| crystal | space group | functional | result | measured |
|---|---|---|---|---|
| YWN$_3$ | #15 | HSE06 hybrid DFT | theoretical direct band gap 3.54 eV | - |
| hexagonal ZnTe | #186 | r²SCAN+rVV10 | theoretical direct band gap 1.88 eV | ZnTe (P63mc): band gap 2.3 eV (nanostructure, micro-photoluminescence of single nanowires at room temperature) |
| Y4C7 | P21/c | HSE06 hybrid DFT | theoretical direct band gap 1.24 eV; theoretical band gap including spin-orbit coupling 1.19 eV; ρ 4.62 g/cc; decomposition energy ΔE$_d$ (compound minus competing phases) -34 meV/atom | - |
| CaSnF4 | P4/nmm | HSE06 hybrid DFT | theoretical direct band gap 4.62 eV; theoretical band gap including spin-orbit coupling 4.46 eV | - |
| cinnabar-type HgSe | - | HSE06 hybrid DFT | theoretical direct band gap 1.49 eV | HgSe (F-43m): band gap 0.0 eV (zero-gap material) |
| Zn2TiO4 | P4322 | r²SCANh | theoretical direct band gap 3.79 eV; ρ 5.38 g/cc; decomposition energy ΔE$_d$ (compound minus competing phases) 9 meV/atom | Zn2TiO4 (cubic inverse spinel, Fd-3m): optical gap 3.44 eV (direct Tauc plot, phase assigned within multiphase powder, diffuse reflectance Tauc plot); Zn2TiO4 (spinel, Fd-3m): density 5.12 g/cm³ |
| Mg$_3$Hg$_2$Se$_5$ | #119 | HSE06 hybrid DFT | theoretical direct band gap 1.41 eV; theoretical band gap including spin-orbit coupling 1.31 eV | - |
| high-temperature LaBO$_3$ | - | HSE06 hybrid DFT | theoretical direct band gap 6.55 eV; theoretical band gap including spin-orbit coupling 6.25 eV | - |
| Ag$_2$SO$_3$ | #14 | r2SCAN meta-GGA | theoretical direct band gap 2.57 eV | optical gap 3.31 eV (powder, UV-vis diffuse reflectance) |
| Mg4ZnSe5 | Cmc21 | HSE06 hybrid DFT | theoretical direct band gap 3.30 eV; ρ 3.60 g/cc; decomposition energy ΔE$_d$ (compound minus competing phases) 7 meV/atom | - |
| Sr$_3$CaO$_4$ | #65 | HSE06 hybrid DFT | theoretical direct band gap 4.83 eV | - |
| rock-salt PbTe | Fm-3m | HSE06 hybrid DFT | theoretical direct band gap 1.15 eV | smallest direct gap 0.32 eV (rocksalt, 300 K, direct) |